crystal; space group; case; theory; calculated E_gap [eV]; measured
SiCN2; Pmn21; -; r2SCAN+D3(BJ); 1.97; -
In5As3Sb2; I-4m2; -; HSE; 0.16; InAs0.6Sb0.4 (random alloy without CuPt ordering, F-43m): band gap = 0.12 eV (film, 13 K, photoluminescence)
GaBNAs; P-6m2; -; HSE06+D3; 0.56; -
RbNaAuBi intermetallic; Ama2; -; PBE0; 1.69; -
SnSi2 (tin silicide); P3m1; -; MS2; 0.67; -
RuPSe; P21/c; under biaxial strain of +2.25% in the (001) plane; TASK; 0.48; -
Sc4PtAg3 intermetallic; P4/mmm; -; HSE; 0.00; -
CdBeSSe; Pmn21; +1.6% biaxial strain in the (001) plane; DD-r2SCANH; 3.49; -
NbN (niobium nitride); Pm-3m; keeping the NbO lattice; GGA-PBEsol; 0.00; unstrained NbN (Fm-3m): band gap = 0 eV (a metal, no gap)
HgP2; Pna21; -; GGA-PBEsol; 1.19; -
Rb2LiIrI2Br4; C2/m; -; GGA-PBEsol; 1.55; -
TaHfS3Se; P3m1; -; MGGAC; 0.00; -